Computed values

## rhombohedral Nb-Co-Al compound Nb2CoAl3 (R-3m)
PBEsol results
volume: 15 Å³/atom

## monoclinic Sn2Pb4ZnMgSe4S4 (Pm), at a pressure of 2 GPa
PBEsol results
volume: 23 Å³/atom

## phenacite-type germanium(IV) nitride
MACE-MPA-0+D3(BJ) (machine-learned potential) results
volume: 12 Å³/atom

## tetragonal Ta-Ru-In compound Ta8Ru3In (P4/mmm)
r2SCAN results
volume: 17 Å³/atom

## tetragonal Ca4SrBaP2As2 (I4mm)
PBEsol results
volume: 34 Å³/atom

## Hf11Ru (Immm)
MACE-MPA-0 (machine-learned potential) results
volume: 21 Å³/atom

## trigonal Pb2Cd3SnS6 (lead cadmium tin sulfide) (P3m1)
optB88-vdW results
volume: 24 Å³/atom

## rhombohedral Ga2In3P2As3 (R3m)
PBEsol results
volume: 25 Å³/atom

## triclinic C10H6Se2 (P-1), (001)-plane biaxial strain: +2%
rVV10 results
volume: 12 Å³/atom
experiment: unstrained C10H6Se2 (P-1): volume 12.25 Å³/atom (298 K, diffraction)

## monoclinic La-Y-Au-Pb compound La3YAu4Pb4 (C2/m)
BEEF-vdW results
volume: 28 Å³/atom

## epsilon-cobalt monosilicide, (110)-plane biaxial strain: +3%
MACE-MPA-0 (machine-learned potential) results
volume: 11 Å³/atom

## tetragonal Co2LiSbSe4 (I-42m)
r2SCAN results
volume: 22 Å³/atom

## monoclinic W2Mo2CrC5 (tungsten molybdenum chromium carbide) (Pm), Amm2 ordered phase, 25% dissimilar pairs
PBEsol results
volume: 10 Å³/atom

## trigonal Rb2AlF6 (rubidium aluminum fluoride) (P-3m1), at a pressure of 15 GPa
LDA results
volume: 11 Å³/atom

## monoclinic PbGe2Br6 (C2/m)
r2SCAN results
volume: 47 Å³/atom

## tetragonal CSi7 (I-42m)
CHGNet 0.3.0 (machine-learned potential) results
volume: 17 Å³/atom